{"formula": "Au2O", "sg": "Pn-3m", "xc": "GGA-PBEsol", "volume [Å^3/atom]": 17.2}
{"formula": "Pb3Sn2S2Se3", "sg": "No. 166", "xc": "GGA-PBE", "volume [Å^3/atom]": 28.0}
{"formula": "ZnO", "xc": "r²SCAN+D3(BJ)-ATM", "volume [Å^3/atom]": 11.7, "lab value": "volume 11.90 Å³/atom (293 K, diffraction)"}
{"formula": "W3Ag", "sg": "No. 65", "case": "at 3 GPa", "xc": "EAM (force field)", "volume [Å^3/atom]": 16.4}
{"formula": "L12 NbRu3", "xc": "GGA-PBEsol", "volume [Å^3/atom]": 14.3}
{"formula": "ordered Ta0.5Nb0.5C", "sg": "No. 174", "xc": "GGA-PBEsol", "volume [Å^3/atom]": 11.9}
{"formula": "SrPdO2", "sg": "P4/mmm", "xc": "LDA", "volume [Å^3/atom]": 13.4}
{"formula": "SrSn3", "sg": "No. 221", "xc": "MACE-MPA-0 (machine-learned potential)", "volume [Å^3/atom]": 29.0}
{"formula": "GeO2", "sg": "P6322", "xc": "GGA-PBE", "volume [Å^3/atom]": 18.2, "lab value": "GeO2 (P42/mnm): volume 9.20 Å³/atom (diffraction)"}
{"formula": "Zn2TiSnO6", "sg": "No. 146", "case": "[0001] axis strained uniaxially by +1.5%", "xc": "PET-OMat-S+D3(BJ) (machine-learned potential)", "volume [Å^3/atom]": 11.0}
{"formula": "Li2SrNb2O7", "sg": "No. 139", "case": "ε_biax = +1% in the (001) plane", "xc": "GGA-PBEsol", "volume [Å^3/atom]": 11.8, "lab value": "unstrained Li2SrNb2O7 (I4/mmm): volume 11.76 Å³/atom (diffraction)"}
{"formula": "FeNbO2S2", "sg": "No. 6", "case": "at 8 GPa", "xc": "PET-OMat-S (machine-learned potential)", "volume [Å^3/atom]": 13.5}
{"formula": "Co2NiCu2", "sg": "No. 160", "case": "ε_biax = -1% in the (0001) plane", "xc": "MACE-MPA-0 (machine-learned potential)", "volume [Å^3/atom]": 11.2}
{"formula": "monoclinic Ba2BiTaO6", "case": "ε_biax = +1% in the (001) plane", "xc": "PET-OMAD-S (machine-learned potential)", "volume [Å^3/atom]": 15.7}
{"formula": "KCaZrTaO6", "sg": "No. 216", "case": "at 8 GPa", "xc": "GGA-PBEsol", "volume [Å^3/atom]": 12.7}
{"formula": "ZrSiTe", "sg": "No. 129", "case": "ε_biax = +1% in the (100) plane", "xc": "PET-OMat-S+D3(BJ) (machine-learned potential)", "volume [Å^3/atom]": 20.5, "lab value": "unstrained ZrSiTe (P4/nmm): volume 21.58 Å³/atom (diffraction)"}